Simulation summary

GeTiO3 (R-3) / PBEsol / volume per atom: 14 A^3/atom
GeSn2Si (Cm) / PBEsol / volume per atom: 29 A^3/atom
CrSe (P6_3/mmc) / optB86b-vdW (remark: not the ground state) / volume per atom: 18 A^3/atom [observed: volume = 17.69 Å³/atom (diffraction)]
Zn3CdTeS3 (Amm2) / Stillinger-Weber (force field) / volume per atom: 23 A^3/atom
Zn5CuIr2 (I4/mmm) / r2SCAN+rVV10 / volume per atom: 13 A^3/atom
GaIn3N4 (P-43m) / PBEsol / volume per atom: 14 A^3/atom
Au3Ni (P4/mmm) / PET-OMat-S (machine-learned potential) / volume per atom: 16 A^3/atom
ZnTi2N MAX phase, uniaxial strain ε = +2.4% along [1-100] / PBEsol / volume per atom: 13 A^3/atom
Al2In2SbAs3 (P-4m2) / PBEsol / volume per atom: 27 A^3/atom
InGa2Sb2 (P-3m1) / LDA / volume per atom: 26 A^3/atom
Ti3S2Se3Te (P3m1) / rVV10 / volume per atom: 22 A^3/atom
Cu2GeS3 (Imm2) / PBEsol / volume per atom: 18 A^3/atom
AuAsO4 (C2/c) / PET-OMAD-S (machine-learned potential) (remark: doubtful: it relaxed to a cell whose proportions differ from the given one's by over 8%) / volume per atom: 16 A^3/atom
Ga2Li2Se3Te (C2) / r2SCAN / volume per atom: 25 A^3/atom
GaAgPdHf (F-43m) / PET-OMat-S (machine-learned potential) / volume per atom: 17 A^3/atom
TaBe2 (P6/mmm) / MS-B86bl / volume per atom: 11 A^3/atom
YHf2B6 (P6/mmm) / r2SCAN+D3(BJ)-ATM / volume per atom: 10 A^3/atom
NbWMo4 (P3m1) / PBEsol / volume per atom: 16 A^3/atom
rock-salt CaO (Fm-3m), -3% uniaxial strain along [110] / PET-OMat-S+D3(BJ) (machine-learned potential) / volume per atom: 14 A^3/atom [observed: unstrained CaO (Fm-3m): volume = 13.95 Å³/atom (298 K, diffraction)]
InAgMg2Te4 (I-42m) / r2SCAN+D4 / volume per atom: 33 A^3/atom
Hg2BeO3 (Imm2) / r2SCAN / volume per atom: 13 A^3/atom
ZnBeGe2N4 (I-4), at 4.5 gigapascals / PET-OMat-S (machine-learned potential) / volume per atom: 10 A^3/atom
Ga2La4Si3Ge3 (C2) / PET-OMAD-S (machine-learned potential) / volume per atom: 22 A^3/atom
ZnBeI3Br (P1) / SevenNet-l3i5+D3(BJ) (machine-learned potential) / volume per atom: 32 A^3/atom
V2TiC2N (C2) / SOGGA11 / volume per atom: 9 A^3/atom
beta-MoGe2 (I4/mmm), -2.4% uniaxial strain along [100] / HSE06 / volume per atom: 15 A^3/atom [observed: unstrained MoGe2 (Pnma): volume = 15.65 Å³/atom (diffraction)]
Y2BaO2 (I4/mmm) / r2SCAN-L / volume per atom: 29 A^3/atom
Hg3Zn3Se5Te (P3m1) / Stillinger-Weber (force field) / volume per atom: 26 A^3/atom
rutile SnO2, (100) plane strained biaxially by +2% / rigid-ion Morse (force field) / volume per atom: 12 A^3/atom [observed: unstrained SnO2 (P42/mnm): volume = 11.92 Å³/atom (diffraction)]
MgCuAl (Imma), at 10 GPa / optB88-vdW / volume per atom: 14 A^3/atom
TaTl2SI5 (I4mm) / PBEsol / volume per atom: 36 A^3/atom
Mg2Ge4Te2SSe3 (Cm) / PET-OMAD-S (machine-learned potential) / volume per atom: 23 A^3/atom